ZnAl2O4 spinel (space group Fd-3m) by a hybrid's calculation of manganese's light (HSE06 ΔSCF on r2SCAN+U's structure, scaled to measurement) => Mn⁴⁺ R-line energy 1.87 eV
monoclinic LaTaO₄ by a hybrid's calculation of manganese's light (HSE06 ΔSCF on r2SCAN+U's structure, scaled to measurement) => Mn⁴⁺ R-line energy 1.80 eV